{"compound": "monoclinic PbGe4O9", "space_group": "C2, No. 5", "method": "r2SCAN", "formation energy [eV/atom]": -1.74}
{"compound": "LiP", "space_group": "P21/c", "method": "r2SCAN", "net spin moment [μB per atom]": 0.00}
{"compound": "tetragonal KMgAs", "space_group": "P4/nmm, No. 129", "method": "r2SCAN+rVV10", "calculated density [g/cm3]": 2.91, "energy above the convex hull of competing phases [meV/atom]": -125, "energy of cohesion [eV/atom]": 2.79}
{"compound": "HgBF4", "space_group": "P3m1", "method": "r2SCAN", "cell volume per atom [Å³ per atom]": 13.6}
{"compound": "orthorhombic FeVO4", "space_group": "Cmcm, No. 63", "method": "r2SCAN", "current spin polarization along the optimal direction [%]": 0.0, "largest altermagnetic splitting between spin-up and spin-down bands [eV]": 0.00, "mean altermagnetic spin-splitting energy ⟨ΔE⟩ [eV]": 0.000, "altermagnetic (AM) stabilisation energy ΔE = min(E_non-AM) − min(EAM) [meV per magnetic atom]": -6.2}
{"compound": "SrCa2Zn3Pb3", "space_group": "P3m1", "method": "r2SCAN", "cell volume per atom [Å³ per atom]": 26.7}
{"compound": "monoclinic LiBO2", "space_group": "P2_1, No. 4", "method": "r2SCANh", "computed band-gap energy [eV]": 6.94, "experiment": "LiBO2 (P21/c): optical gap 7.56 eV (vacuum-UV transmission cutoff)"}
{"compound": "monoclinic Co5O8", "space_group": "C2, No. 5", "method": "r2SCAN+U", "calculated density [g/cm3]": 5.45, "energy above the convex hull of competing phases [meV/atom]": 99}
{"compound": "triclinic Ge2Te3", "space_group": "P1, No. 1", "method": "r2SCAN+rVV10", "formation energy [eV/atom]": -0.04}
{"compound": "Cs2LiAuI6", "space_group": "I4/mmm", "method": "r2SCAN+rVV10", "net spin moment [μB per atom]": 0.00}
{"compound": "tetragonal Ti2VC3", "space_group": "I4/mmm, No. 139", "method": "PBE", "cell volume per atom [Å³ per atom]": 9.7}
{"compound": "tetragonal LaMnGe3", "space_group": "I4mm, No. 107", "method": "r2SCAN", "cell volume per atom [Å³ per atom]": 20.2}